Calculated properties

1. CuCrTe2 in P-3m1, no. 164: vdW-DF-cx formation energy -0.03 eV per atom
2. Ge2C3 in R3m, no. 160: PET-MAD-S 1.6 (machine-learned potential) (remark: doubtful: it includes the strain energy of another functional's geometry) formation energy 0.85 eV per atom
3. Ga4TeSe3 in P3m1, no. 156: r²SCAN+rVV10 (remark: doubtful: it includes the strain energy of another functional's geometry) formation energy -0.58 eV per atom
4. HgPbS2 in P-6m2, no. 187: PET-OMAD-S (machine-learned potential) (remark: doubtful: it includes the strain energy of another functional's geometry) formation energy -0.13 eV per atom
5. cubic PbTiO3: PBEsol formation energy -2.40 eV per atom; vs measured: PbTiO3 (P4mm): formation enthalpy = -1195 kJ/mol, or -2.4765 eV/atom (298 K)
6. In4P3N in P-43m: PBEsol formation energy -0.06 eV per atom
7. CdZn4SSe4 in Imm2, no. 44: LDA (remark: doubtful: it includes the strain energy of another functional's geometry) formation energy -0.64 eV per atom
8. rock-salt LiCl in Fm-3m, no. 225: PBE+D3 formation energy -2.00 eV per atom; vs measured: formation enthalpy = -408.6 kJ/mol (298 K)
9. SnGe2Si2 in Cm, no. 8: TPSS (remark: doubtful: it includes the strain energy of another functional's geometry) formation energy 0.08 eV per atom
10. ReTe2 in Pa-3, no. 205: SevenNet-0 (machine-learned potential) (remark: doubtful: it includes the strain energy of another functional's geometry) formation energy 0.13 eV per atom
11. SbTaCl8 in P2, no. 3: LDA (remark: doubtful: it includes the strain energy of another functional's geometry) formation energy -1.33 eV per atom
12. WSnS3Te in P3m1, no. 156: r²SCAN+D3(BJ) formation energy -0.30 eV per atom
13. PbGe2C in P-6m2, no. 187: PBE formation energy 0.65 eV per atom
14. Pb2Sn2S3Se in Pm, no. 6: LDA (remark: doubtful: it includes the strain energy of another functional's geometry) formation energy -0.54 eV per atom
15. IrCuAl in Fmmm: MACE-MPA-0 (machine-learned potential) formation energy -0.11 eV per atom
16. HfTiO4 in Cmmm, no. 65: SevenNet-l3i5 (machine-learned potential) formation energy -3.25 eV per atom; vs measured: HfTiO4 (orthorhombic alpha-PbO2 type, disordered, Pbcn): formation enthalpy = -2034 kJ/mol, or -3.513 eV/atom (powder, 298 K, oxide-melt solution calorimetry with tabulated oxide enthalpies)
17. paraelectric hexagonal YMnO3 in P63/mmc, spins ferromagnetic: LDA (remark: doubtful: it includes the strain energy of another functional's geometry) formation energy -3.00 eV per atom
18. MoSbF in P-6m2, no. 187: LDA (remark: doubtful: it includes the strain energy of another functional's geometry) formation energy -0.49 eV per atom
19. Mn6RuPd in P-6m2, no. 187: LDA (remark: doubtful: it includes the strain energy of another functional's geometry) formation energy -0.02 eV per atom
20. Ca2LaCP in P4mm, no. 99: r2SCAN formation energy -0.62 eV per atom
21. PtAl2 in P-3m1, no. 164: PBEsol formation energy -0.56 eV per atom; vs measured: PtAl2 (Fm-3m): formation enthalpy = -252 kJ/mol (quoted from the de Boer and Pretorius compilations)
22. Re2S3Se in P3m1, no. 156: PBE (remark: doubtful: it includes the strain energy of another functional's geometry) formation energy -0.22 eV per atom
23. Ag3Sb in Pm-3m, no. 221: SevenNet-l3i5 (machine-learned potential) formation energy 0.03 eV per atom; vs measured: Ag3Sb (phase not stated): formation enthalpy = -23 kJ/mol (298 K)
24. RbP3C5 in Amm2, no. 38: PBEsol formation energy 0.71 eV per atom
25. Re6Co2PbO18 in R-3m, no. 166: PBE+U formation energy -1.77 eV per atom
26. InGa2AlO6 in R3, no. 146: LDA (remark: doubtful: it includes the strain energy of another functional's geometry) formation energy -2.44 eV per atom
27. TiMg in R-3m, no. 166: PBEsol formation energy 0.20 eV per atom
28. Al2NAs in P3m1, no. 156: PBE+D3(BJ) (remark: doubtful: it relaxed to a cell whose proportions differ from the given one's by over 8%) formation energy -0.36 eV per atom
29. Sr2RuZrO6 in I4/m, no. 87: PBE formation energy -2.57 eV per atom
30. Y5Si3C in P63/mcm, no. 193: PET-MAD-S 1.6 (machine-learned potential) formation energy -0.75 eV per atom
31. RuFe in Pm-3m: PET-OMat-S (machine-learned potential) formation energy 0.17 eV per atom
32. CaRu2Ge2 in I4/mmm: PBE formation energy -0.49 eV per atom